Computed values

Q: What does PBEsol give for cristobalite-type BAsO₄ (-1.5% isotropic strain within the (110) plane) (remark: without LO-TO splitting)?
A: The highest zone-center phonon frequency is 942 cm⁻¹.

Q: What does LDA give for 3R-MoS2 (R3m) (-1.5% biaxial strain in the (0001) plane) (remark: without LO-TO splitting)?
A: The highest zone-center phonon frequency is 476 cm⁻¹.
Measurements on unstrained MoS2 (P63/mmc) find a highest zone-centre phonon of 470 cm⁻¹ (300 K, infrared reflectivity).

Q: What does MACE-MPA-0 (machine-learned potential) give for Co₃Pd₂ (#166) (remark: without LO-TO splitting)?
A: The highest zone-center phonon frequency is 246 cm⁻¹.

Task: estimate the PBEsol result for ordered HgSe₀.₅Te₀.₅ (#156) (lattice parameters set to Cd₂SeTe values) (remark: without LO-TO splitting).
Answer: highest zone-center phonon frequency 167 cm⁻¹

Q: What does SevenNet-0 (machine-learned potential) give for AlGaNSb (#25) (remark: doubtful: it relaxed to a cell whose proportions differ from the given one's by over 8%; without LO-TO splitting)?
A: The highest zone-center phonon frequency is 621 cm⁻¹.

Q: What does PBEsol give for AlGa₅P₆ (#21) (-2.4% isotropic strain within the (001) plane) (remark: without LO-TO splitting)?
A: The highest zone-center phonon frequency is 453 cm⁻¹.

Q: What does rVV10 give for ordered MoS₁.₅Se₀.₅ (#156) (remark: without LO-TO splitting)?
A: The highest zone-center phonon frequency is 377 cm⁻¹.

Q: What does Stillinger-Weber (force field) give for Cd2SSe (P-4m2) (+1% uniaxial strain along [100]) (remark: without LO-TO splitting)?
A: The highest zone-center phonon frequency is 367 cm⁻¹.

Task: estimate the LDA result for a freestanding sheet of Bi (remark: without LO-TO splitting).
Answer: highest zone-center phonon frequency 150 cm⁻¹

Task: estimate the PET-OMat-S (machine-learned potential) result for Co₂Ru₂WTa (#44) (remark: without LO-TO splitting).
Answer: highest zone-center phonon frequency 351 cm⁻¹

Q: What does LDA give for AlCo₂W (#123) (remark: without LO-TO splitting)?
A: The highest zone-center phonon frequency is 367 cm⁻¹.

Q: What does LDA give for Zr₂N₂S (#194) (uniaxial [1-100] strain of +3%) (remark: without LO-TO splitting)?
A: The highest zone-center phonon frequency is 648 cm⁻¹.